Calculated properties

| Compound | Space group | Functional | Volume [Å³ per atom] | experimental value |
|---|---|---|---|---|
| TiZr$_2$NbN$_4$ | #65 | PET-MAD-S 1.6 (machine-learned potential) | 11.2 | - |
| vacancy-ordered double perovskite cesium hexaiodostannate(IV) | - | PBEsol | 42.9 | volume 43.67 Å³/atom (293 K, diffraction) |